Calculated properties

1. cubic ZrW2 intermetallic (Fd-3m, #227), +1% (110) biaxial strain, out-of-plane dimension fixed: PBEsol bulk resistivity at room temperature 12.3 micro-ohm cm
2. monoclinic MgCd3Te4 (magnesium cadmium telluride) (Cm, #8): PET-OMAD-S (machine-learned potential) cell volume per atom 34.0 Å^3/atom
3. cubic HfNiGe (hafnium nickel germanide) (F-43m, #216): r2SCAN cell volume per atom 16.4 Å^3/atom
4. hexagonal Be (P6_3/mmc, #194), uniaxial strain ε = -2.4% along [0001]: PBEsol calculated energy band gap 0.00 eV; vs lab value: unstrained Be (P63/mmc): band gap 0 eV (a metal, no gap)
5. SrCa3Te4 (Pm-3m): PET-OMAD-S (machine-learned potential) E_form -1.67 eV per atom
6. Sc2InN3 (P-3m1): MACE-MPA-0 (machine-learned potential) cell volume per atom 12.0 Å^3/atom
7. CaCP2 (R-3m): r2SCAN orientationally averaged effective hole mass (harmonic average) 0.276 m0
8. wurtzite GaN (P63mc), -1.5% biaxial strain in the (0001) plane: GFN1-xTB (tight binding) strain energy 4.027 meV atom⁻¹, average in-plane normal stress (+ tensile, − compressive) -3.370 GPa
9. hexagonal AuPd2Sn intermetallic (P-6m2, #187): MACE-MPA-0 (machine-learned potential) modulus of rigidity (Hill average) 16.44 GPa, isotropic Young's modulus in the Voigt–Reuss–Hill (VRH) scheme 46.26 GPa, single-crystal elastic constant C11 83.02 GPa, single-crystal elastic constant C12 74.48 GPa, single-crystal elastic constant C13 104.9 GPa, single-crystal elastic constant C33 179.1 GPa
10. cubic KMgH3 (potassium magnesium hydride) (Pm-3m, #221), uniaxial strain ε = -1.5% along [111]: PBEsol a 3.954 angstrom, ρ 1.785 g/cm3, avg. NN distance rNN 2.137 angstrom, shortest bond length from Mg to its first coordination sphere 1.977 angstrom, maximum first-shell bond length around magnesium 1.977 angstrom, average transverse strain 0.185 %; vs lab value: unstrained KMgH3 (perovskite, Pm-3m): a = 4.025 Å
11. wurtzite AlN, +2% (0001) biaxial strain, out-of-plane dimension fixed: r²SCAN+rVV10 calculated minimum direct energy gap 4.453 eV; vs lab value: unstrained AlN (wurtzite, P63mc): band gap 6.28 eV (300 K)
12. half-Heusler NbCoSb: LDA cell volume per atom 16.8 Å^3/atom
13. MgZnO2 (P4/mmm), +4.5% shear strain between [001] and [100]: PBEsol electron effective mass 0.24 m0
14. Rh2AlZn (P4/mmm): PBEsol isotropic aggregate VP 6.072 km/s, speed of sound (shear waves, polycrystal) 3.326 km/s, Debye characteristic temperature from elastic data 468.3 K
15. γ-ZrH, +2.25% shear deformation between [001] and [100]: r2SCAN near-Fermi-level density of states (DOS, window half-width ≈ 0.2 eV) 0.443 states/eV per atom, average Fermi velocity 3.429 10⁵ m/s, directionally averaged bare plasma frequency 3.892 eV, product of resistivity and electron mean free path, averaged over directions 14.25 10⁻¹⁶ Ω m², strain energy 1.308 meV atom⁻¹, shear stress component 1.450 GPa
16. wurtzite BP (P6_3mc, #186): PBEsol electron effective mass 0.34 m0; vs lab value: BP (zincblende, F-43m): electron mass 0.67 m_e (300 K)
17. orthorhombic SrCaFe4As4 (strontium calcium iron arsenide) (Cmmm, #65): PBEsol cell volume per atom 16.5 Å^3/atom
18. rutile SnO2, (001) biaxial strain, ε = -3%: HSE06@PBE calculated minimum direct energy gap 3.043 eV; vs lab value: SnO2 (P42/mnm): band gap 3.6 eV (n-type)
19. cubic TaWNb2 intermetallic (F-43m, #216): PBE (remark: without LO-TO splitting) highest optical phonon frequency at Γ 227 cm-1
20. cubic SrF2 (Fm-3m, #225), (110) biaxial strain, ε = -1.5%: PBEsol orientationally averaged effective hole mass (harmonic average) 2.046 m0, strain energy 3.404 meV atom⁻¹, average in-plane normal stress (+ tensile, − compressive) -1.997 GPa
21. antifluorite Li2Se (Fm-3m, #225): vdW-DF-C09 cell volume per atom 18.0 Å^3/atom; vs lab value: volume 18.05 Å³/atom (diffraction)
22. cubic CdAgSb (cadmium silver antimonide) (F-43m, #216): PET-OMAD-S (machine-learned potential) isotropic aggregate VP 3.085 km/s, speed of sound (shear waves, polycrystal) 0.934 km/s, Debye characteristic temperature from elastic data 110.8 K
23. zinc-blende GaAs (F-43m, #216): PBEsol bulk elastic modulus 69 GPa; vs lab value: bulk modulus 75.5 GPa
24. CaSi2 (I41/amd): r2SCAN near-Fermi-level density of states (DOS, window half-width ≈ 0.2 eV) 0.247 states/eV per atom, directionally averaged bare plasma frequency 4.072 eV, intraband plasma energy for polarisation parallel to the basal plane 4.472 eV, c-axis Drude plasma frequency 3.120 eV, product of resistivity and electron mean free path, averaged over directions 22.43 10⁻¹⁶ Ω m², ρλ figure of merit for basal-plane transport 19.31 10⁻¹⁶ Ω m²
25. cubic Na (Im-3m, #229): PW91 near-Fermi-level density of states (DOS, window half-width ≈ 0.2 eV) 0.459 states/eV per atom, average Fermi velocity 10.65 10⁵ m/s, directionally averaged bare plasma frequency 6.021 eV, product of resistivity and electron mean free path, averaged over directions 14.03 10⁻¹⁶ Ω m²; vs lab value: plasma energy 5.7 eV (Drude fit to optical data)
26. PdNiSi4 (P4/mmm): PBEsol bulk elastic modulus 149 GPa
27. CrB-type CaSi: r2SCAN near-Fermi-level density of states (DOS, window half-width ≈ 0.2 eV) 0.368 states/eV per atom, average Fermi velocity 3.831 10⁵ m/s
28. tetragonal AgAuI2 (silver gold iodide) (I4/mcm, #140), cell parameters taken from AgTlI2: LDA calculated energy band gap 0.00 eV
29. Zr2N2S (P-3m1), +3% biaxial strain in the (0001) plane: PBEsol bulk elastic modulus 140 GPa
30. orthorhombic Al2BP3 (Imm2, #44): PET-OMAD-S (machine-learned potential) bulk elastic modulus 100 GPa
31. TaReMoP3 (P-6): PET-OMAD-S (machine-learned potential) single-crystal elastic constant C44 174.9 GPa, Poisson's ratio (Voigt–Reuss–Hill average) 0.294, isotropic aggregate VP 5.836 km/s, speed of sound (shear waves, polycrystal) 3.153 km/s, Debye characteristic temperature from elastic data 430.8 K
32. rhombohedral MgZnSe2 (magnesium zinc selenide) (R-3m, #166): GLLB-SC electron effective mass 0.25 m0